When Mg3Cu2Sb3 [Imm2] (compare: unasked) is calculated with BEEF-vdW, the formation energy calculated with the BEEF-vdW functional is -0.240 eV/atom and the standard deviation σ_BEEF of the formation energy E_f is 0.119 eV/atom.
When CsLa2H2S2 [R-3m] (compare: mixture) is calculated with BEEF-vdW, the formation energy calculated with the BEEF-vdW functional is -1.350 eV/atom, the standard deviation σ_BEEF of the formation energy E_f is 0.135 eV/atom, the uncertainty in the energy above the competing-phase mixture is 32 meV per atom and the ensemble probability of stability against decomposition into its competing phases is 6 %.
We ran BEEF-vdW on antifluorite diberyllium boride [Fm-3m] (compare: mixture) and found that its formation energy calculated with the BEEF-vdW functional is 0.048 eV/atom, its standard deviation σ_BEEF of the formation energy E_f is 0.113 eV/atom, its uncertainty in the energy above the competing-phase mixture is 68 meV per atom and its ensemble probability of stability against decomposition into its competing phases is 9 %. Experiment gives it a formation enthalpy of -16.7 kcal/mol (298 K).
We ran BEEF-vdW on BaLuSnS [Cmcm] (compare: mixture) and found that its formation energy calculated with the BEEF-vdW functional is -1.326 eV/atom, its standard deviation σ_BEEF of the formation energy E_f is 0.097 eV/atom, its uncertainty in the energy above the competing-phase mixture is 13 meV per atom and its ensemble probability of stability against decomposition into its competing phases is 0.0 %.
We ran BEEF-vdW on Ba5Cl2F8 [R3m] (compare: mixture) and found that its formation energy calculated with the BEEF-vdW functional is -3.755 eV/atom, its standard deviation σ_BEEF of the formation energy E_f is 0.250 eV/atom, its uncertainty in the energy above the competing-phase mixture is 10 meV per atom and its ensemble probability of stability against decomposition into its competing phases is 0.0 %.
We ran BEEF-vdW on AgCuO2 [C2/m] (compare: structure) (remark: relaxed again to an a axis 8% longer than its try's) and found that its formation energy calculated with the BEEF-vdW functional is -0.351 eV/atom, its standard deviation σ_BEEF of the formation energy E_f is 0.169 eV/atom, its uncertainty in the energy above the trial's reported lower-energy polymorph is 42 meV per atom and its ensemble probability of being more stable than the lower-energy structure reported in its trial is 83 %.
We ran BEEF-vdW on Ta3N5 (tantalum(V) nitride) [Cmcm] (compare: elements) and found that its formation energy calculated with the BEEF-vdW functional is -0.984 eV/atom and its standard deviation σ_BEEF of the formation energy E_f is 0.224 eV/atom. When it is measured, the formation enthalpy is -849.8 kJ/mol (powder, high-temperature oxide melt drop solution calorimetry).
We ran BEEF-vdW on Zr5Ga4 [P63/mcm] (compare: mixture) and found that its formation energy calculated with the BEEF-vdW functional is -0.536 eV/atom, its standard deviation σ_BEEF of the formation energy E_f is 0.085 eV/atom, its uncertainty in the energy above the competing-phase mixture is 23 meV per atom and its ensemble probability of stability against decomposition into its competing phases is 19 %.